DFT results

crystal & space group & case & theory & remark & result & measured \\
\hline
monoclinic Mg$_2$Hf$_2$Pt$_4$Sb$_3$As & #5 & - & optB88-vdW & doubtful: it includes the strain energy of another functional's geometry & ΔH$_{mix}$ relative to MgHfPt$_2$Sb$_2$ (I$\bar{4}$2d) and MgHfPt$_2$As$_2$ (I$\bar{4}$2d) 10.61 meV atom⁻¹ & - \\
Ag2CuNTe4 & P-421m & - & vdW-DF3-opt1 & - & DOS within ~0.4 eV of E$_F$ 0.536 states/eV per atom & - \\
trigonal In$_2$Ga$_6$N$_7$As & #156 & neutral Va$_\text{N}$ (site 4 of 7), supercell of 48 atoms & SCAN0 & - & theoretical energy separation between the highest filled and lowest empty states 0.000 eV & - \\
orthorhombic Cs$_2$AgCuO$_4$ & #38 & (010)-oriented surface, 5.2-Å-thick slab & r2SCAN meta-GGA & - & surface energy 0.15 J/m^2 & - \\
orthorhombic TaWMo$_2$ & #71 & - & EAM (force field) & - & K$_0$ 259 GPa & - \\
tetragonal HfPd$_6$In & #123 & - & r2SCAN meta-GGA & - & DOS within ~0.4 eV of E$_F$ 0.381 states/eV per atom & - \\
tetragonal Pt$_5$GaBi & #123 & - & HSEsol & - & DOS within ~0.4 eV of E$_F$ 0.212 states/eV per atom & - \\
Y$_2$C & - & thin film exposing the (11$\bar{2}$0) face, about 7 Å thick, with lanthanum in place of the outermost yttrium & DFT (PBEsol) & - & mean nearest-neighbour (NN) spacing 2.339 angstrom; vertical height h between the lowest and highest atoms 5.623 angstrom; shortest interatomic distance between a substituted site and the remainder of the film 2.354 angstrom & - \\
trigonal NaSrVF$_6$ & #149 & neutral Sr$_\text{i}$, supercell of 27 atoms & PBE0 & doubtful: the k-mesh, or the interpolation on it, may be too coarse & theoretical energy separation between the highest filled and lowest empty states 0.519 eV & - \\
cubic Laves phase YbIr$_2$ & - & - & r2SCAN meta-GGA & - & a 7.471 angstrom & a = 7.47 Å (diffraction) \\
CrI$_3$ & - & Mn$_\text{Cr}$ in a sheet, 1 in every 8 substituted & r2SCAN meta-GGA & - & total magnetization of the cell 25 μB; largest atomic spin magnetic moment 4.236 μB & - \\
triclinic Cs$_3$SnPSe$_7$ & #2 & neutral Va$_\text{Cs}$ (9-fold site), supercell of 24 atoms & HSE06 hybrid DFT & - & theoretical maximum bandgap in the neighbourhood of the Fermi energy 1.696 eV; theoretical energy separation between the highest filled and lowest empty states 0.569 eV; total magnetization of the cell 1 μB; largest atomic spin magnetic moment 0.362 μB & undoped Cs3SnPSe7 (triclinic, P-1): band gap = 2.09 eV \\
tetragonal TiPt & #123 & (110)-oriented surface, 17.7-Å-thick slab & DFT (PBEsol) & - & surface energy 2.45 J/m^2 & - \\
LaScMn6Rh6P8 & P-6m2 & - & r2SCAN meta-GGA & - & net spin moment 0.58 μB/atom & - \\
trigonal Pd$_2$NiSb$_6$ & #162 & (10$\bar{1}$0)-oriented surface, 22.9-Å-thick slab & BEEF-vdW & - & theoretical VBM–CBM gap 0.00 eV & - \\
RuIrPd & P3m1 & (11-20) surface, 8.1 Å film & rev-vdW-DF2 & doubtful: it includes the strain energy of another functional's geometry & surface energy 2.89 J/m^2 & - \\
monoclinic Hf$_5$Se$_6$Te$_4$ & #8 & freestanding sheet, 1 ML & DFT-LDA & doubtful: it includes the strain energy of another functional's geometry & heat of formation -1.06 eV atom⁻¹ & - \\
PtAg$_3$ & - & thin film exposing the (11$\bar{2}$0) face, ~8 Å thick ({110} of the parent cubic lattice), outermost Ag replaced by Cu & HSEsol & doubtful & DOS within ~0.2 eV of E$_F$ 0.260 states/eV per atom & - \\
rhombohedral K$_2$PbCr$_2$O$_8$ & #166 & neutral Va$_\text{Cr}$, 26-atom host supercell, chemical potentials taken from the elemental phases & r2SCAN+rVV10 & - & E$_f$ 11.16 eV & - \\
trigonal ZrTi$_2$N$_3$ & #164 & C$_\text{N}$ (site 2 of 4), 1 in every 24 substituted & DFT (PBEsol) & - & DOS within ~0.4 eV of E$_F$ 0.366 states/eV per atom & - \\
orthorhombic Hf$_2$ZrO & #52 & - & SevenNet-l3i5 (machine-learned potential) & without LO-TO splitting & ω$_{max}$(Γ) 413 1/cm & - \\
hexagonal Ca$_5$P$_3$H & #193 & neutral Va$_\text{Ca}$ (14-fold site), supercell of 36 atoms & DFT (PBEsol) & - & theoretical maximum bandgap in the neighbourhood of the Fermi energy 0.765 eV; theoretical energy separation between the highest filled and lowest empty states 0.000 eV & - \\
monoclinic Sr$_3$In$_4$Ge$_2$ & #12 & (010)-oriented surface, 4.6-Å-thick slab & WC & - & E$_{vac}$ − E$_F$ 2.64 eV & - \\
tetragonal ScW$_2$Al$_4$ & #139 & In$_\text{Al}$, 1 in every 16 substituted & PET-OMat-S (machine-learned potential) & - & substitutional energy 1.10 eV & - \\